Computed values

crystal & space group & case & method & remark & theoretical band gap [eV] & measured \\
\hline
triclinic Cu₂ZnSnSTeSe₂ & P1 & - & rev-vdW-DF2 & - & 0.0 & - \\
Rb2NiTe2 & Immm & - & rev-vdW-DF2 & - & 0.3 & - \\
monoclinic ScYO₃(100) slab & C2/m & 17.5 Å film & LDA & - & 3.7 & ScYO3 (phase not stated): band gap = 5.8 eV (film, co-sputtered on Ge) \\
rhombohedral ordered In₀.₈Al₀.₂P(112̄0) slab & R3m & 8.2 Å film & LAK & - & 1.9 & In0.8Al0.2P (P63mc): band gap = 1.8 eV (nanostructure, 300 K, broad cathodoluminescence peak assigned to the shell) \\
3R-tungsten disulphide & R3m & free-standing 2D crystal, 3 layers & PBE & - & 1.1 & WS2 (R3m): optical gap = 2.02 eV (film, 1 layer, photoluminescence band centre) \\
monoclinic ordered AlAs₀.₂₅P₀.₇₅ & Pm & - & HSE06 & - & 1.0 & - \\
Al3Ga3As4P2 & Cm & - & PBEsol & - & 1.2 & - \\
trigonal Mg₃SSe₂(112̄0) slab & P3m1 & 4.1 Å film & PBE0@PBE & - & 4.5 & - \\
hexagonal cadmium(II) sulfide(101̄0) slab & - & 10.7 Å film & PBEsol & - & 1.4 & bulk CdS (P63mc): band gap = 2.42 eV (bulk) \\
cuprite dicopper oxide & - & - & HSE06 & - & 1.9 & band gap = 2.17 eV (cubic, 298 K) \\
tetragonal ordered Sc₀.₅Al₀.₅N & P4/mmm & - & PBEsol & - & 0.6 & - \\
tetragonal Ir₂Cu & I4/mcm & - & RPBE & - & 0.0 & - \\
trigonal silicon dicarbide(112̄0) slab & P3̄m1 & 4.4 Å film & HSE06@PBE & doubtful: the step to a band edge, which was taken from another method's bands, may not hold here & 0.9 & - \\
monoclinic Sb₂SSeTe & P2₁/m & free-standing 2D crystal, 2 layers & r2SCAN+rVV10 & - & 0.5 & - \\
Cd3SSe2 & P-3m1 & (10-10) surface, 13.6 Å film & PBEsol & - & 0.0 & - \\
Sc2Sb2Se3Te3 & Pm & - & r2SCAN0 & - & 1.5 & - \\
In2Ga3AlSb6 & Cm & - & r2SCAN & - & 0.3 & - \\
β-gallia(100) slab & - & 11.9 Å film & HSE06@PBE & - & 4.0 & bulk Ga2O3 (β, C2/m): optical gap = 4.7 eV (single crystal, (100) face, UV transmission) \\
Ge3Si & Imm2 & (010) surface, 13.1 Å film, hydrogen-capped & PBE & - & 0.4 & - \\
monoclinic NaLiTaNbO₆ & Cm & - & HSE06 & - & 5.1 & - \\
monoclinic GeSiN₂O(100) slab & P2₁ & 9.6 Å film & PBE0@PBE & - & 5.1 & - \\
monoclinic Bi₂Sb₂Se₃Te₃ & Cm & - & GLLB-SC & - & 0.6 & - \\
Sc2Te3 & - & sheet & HSEsol & - & 1.3 & - \\
AlB2-type MgB2 & P6/mmm & (11-20) surface, 4.6 Å film & PBE & - & 0.0 & bulk MgB2 (P6/mmm): band gap = 0 eV (a metal, no gap) \\
trigonal LaLuY₂O₆ & P3m1 & - & HSE06@PBE & - & 5.9 & - \\
orthorhombic ordered Ge₀.₅Si₀.₅O₂ & C222₁ & - & PBE+D3 & - & 4.5 & - \\
tetragonal B₄As₂BiSb & P4̄2m & - & PBE+D3 & - & 0.6 & - \\
orthorhombic ordered W₀.₅Mo₀.₅O₃ & Amm2 & - & HSE06@PBE & - & 1.8 & - \\
Cs2Pb2Sn2O7 & P-3 & - & mBJ & - & 3.9 & - \\
TiSiN2O & Cc & - & PBE & - & 2.4 & - \\
ordered Mg₀.₈Zn₀.₂O & - & thin film exposing the (100) face, about 13 Å thick ({211} on the underlying cubic axes) & HSE06@PBE & - & 1.8 & - \\
HfTi2SnO8 & P3m1 & - & r2SCAN & - & 4.3 & - \\